Computed values

compound, space group, system, method, remark, result, experimental value
ScB4N5, "R3m, #160", -, DFT-PBEsol, -, formation energy -1.0 eV/atom, -
SrPdF4, I4/mcm, -, revPBE, -, electron effective mass 1.97 m_e, -
ZnSnO2, "Pmm2, #25", under 2 GPa, PET-MAD-S 1.6+D3(BJ) (machine-learned potential), -, volume 15 Å³/atom, -
TiVFe2, P4/mmm, -, DFT (r2SCAN), doubtful, density of states within about 0.2 eV of the Fermi level 0.605 states/eV per atom; mean Fermi velocity 3.716 10⁵ m/s; spin polarisation near the Fermi level 47.99 %; largest spin moment on one atom 1.471 μB, -
ordered In0.625Ga0.375Se, "C2, #5", -, DFT-PBE, doubtful: it includes the strain energy of another functional's geometry, formation energy -0.4 eV/atom, -
Fe2Co3Ni3, "P4mm, #99", +4.5% biaxial (110) strain at constant perpendicular cell length, DFT-PBEsol, -, mean distance to the nearest neighbour 2.464 Å; shortest distance from Ni to its first shell of neighbours 2.464 Å; longest distance from Ni to its first shell of neighbours 2.575 Å, -
LiInO2, P-6m2, -, DFT-PBE, -, lowest optical phonon at the zone centre (negative if imaginary) 172.9 cm⁻¹, -
KNbCl6, I-4m2, -, revPBE, doubtful: it includes the strain energy of another functional's geometry, energy relative to the P21 structure -2.09 meV/atom, -
CuSnF6, R-3, -, DFT (r2SCAN), -, magnetic moment 0.1 μB/atom, -
TiSiC2, "P6_3mc, #186", under +3.38% shear between [1-100] and [0001], DFT-PBE, -, hole mass (harmonic mean over directions) 0.611 m_e; energy relative to the unstrained cell 2.266 meV/atom; shear stress 1.807 GPa, -
PdPtNi6, P4/mmm, -, DFT-PBEsol, -, volume 12 Å³/atom, -
ZrSiO4, "F-43m, #216", -, HSEsol, -, calculated band gap 6.5 eV, ZrSiO4 (amorphous): band gap = 6.0 eV
cubic perovskite MgSnO3, -, -, GW (G0W0 from PBE), -, calculated band gap 2.0 eV, "MgSnO3 (phase not stated): optical gap = 3.38 eV (film, direct allowed, spray-deposited from 1:1 Mg:Sn solution, annealed at 500 C, Tauc plot)"
Na2HfMoO6, "R3, #146", -, PET-OMAD-S (machine-learned potential), without LO-TO splitting, highest zone-center phonon 889 cm-1, -
Na2GeO3, "Cmc2_1, #36", -, DFT-PBEsol, -, static dielectric constant 6, -
half-Heusler LiAuSb, -, +1.5% strain applied along the [110] axis, DFT (LDA), -, volume 21 Å³/atom, -
EuSr3Ti4O12, "P4/mmm, #123", -, PBE+U, -, largest spin moment on one atom 6.680 μB, -
T′-La2PdO4, "I4/mmm, #139", under 2 GPa, LAK, -, volume 15 Å³/atom, La2PdO4 (I4/mmm) at ambient pressure: volume = 14.82 Å³/atom (diffraction)
LiBiHf2O6, C2/m, +0.8% biaxial strain in the (001) plane, MACE-MPA-0+D3(BJ) (machine-learned potential), -, volume 15 Å³/atom, -
LaGd3S6, "P3m1, #156", -, r2SCAN+rVV10, doubtful: it includes the strain energy of another functional's geometry, formation energy -2.4 eV/atom, -
Ni2GeSi, P21/m, -, WC, -, calculated band gap 0.0 eV, -
Ti4Ir7Co, "C2/m, #12", -, DFT-PBEsol, -, lattice constant a 8.584 Å; lattice constant b 5.099 Å; lattice constant c 8.816 Å; density 14.65 g/cm³; mean distance to the nearest neighbour 2.591 Å; β of the conventional cell 110.4 °, -
ordered HgSe0.5Te0.5, "R3m, #160", -, SevenNet-l3i5 (machine-learned potential), -, volume 34 Å³/atom, -
Mg2Zn5O7, Cm, +1.2% biaxial strain in the (001) plane, SevenNet-0 (machine-learned potential), -, volume 13 Å³/atom, -
ordered Mg0.2Cd0.2Zn0.6S, "R3m, #160", -, DFT-PBE, -, formation energy -0.9 eV/atom, -
PbMnCl2I2, -, "sheet, +2.4% biaxial strain in its plane", revPBE, -, magnetic moment 0.8 μB/atom, -
PtMn, "P4/mmm, #123", +1% biaxial (110) strain at constant perpendicular cell length, DFT-PBEsol, not the ground state, magnetic moment 2.1 μB/atom, -
ScB2N3, "Fmm2, #42", -, vdW-DF-cx, -, hole mass (harmonic mean over directions) 1.043 m_e, -
cubic perovskite KBiO3, "Pm-3m, #221", -, DFT (LDA), -, density of states within about 0.2 eV of the Fermi level 0.380 states/eV per atom; shear modulus (Hill average) 72.50 GPa; Young's modulus (Hill average) 173.1 GPa; elastic constant C11 252.6 GPa; elastic constant C12 14.82 GPa; elastic constant C44 51.47 GPa, -
ordered Cd0.5Hg0.5Te, "P3m1, #156", -, DFT-PBEsol, -, volume 34 Å³/atom, -
Hf5CuSn3, P63/mcm, +2% biaxial strain in the (0001) plane, SevenNet-0 (machine-learned potential), -, volume 21 Å³/atom, -
Ta3Mo, "P2/m, #10", -, PET-MAD-S 1.6 (machine-learned potential), -, volume 17 Å³/atom, -